compound & symmetry & system & method & remark & result & experiment \\
\hline
ordered LiBa$_{0.75}$Sr$_{0.25}$P & P$\bar{3}$m1 & (10$\bar{1}$2) surface plane, slab: large & the study of adsorption in HSE06+D4 (starting from r2SCAN's structures) & on one of two sides that nearly tie & HSE06-D4 adsorption energy of CO -1.04 eV & - \\
Si$_{8}$O$_{17}$ & Imm2 & - & DFT-r2SCAN & - & volume 18.0 Å³/atom & - \\
WS$_{2}$ & P$\bar{6}$m2 & (0001) surface plane, against: water & r2SCAN+rVV10 & - & ionization energy (IE) calculated with a semilocal XC functional 5.38 eV; electron affinity (semilocal DFT) 4.08 eV & WS2 (R3m): ionisation energy 5.74 eV (film, 1 layer), electron affinity 3.62 eV (film, 1 layer, inverse photoemission with UPS) \\
HgBeTe2 & P-4m2 & (100) surface & r2SCAN+rVV10 & - & surface energy 0.36 J/m² & - \\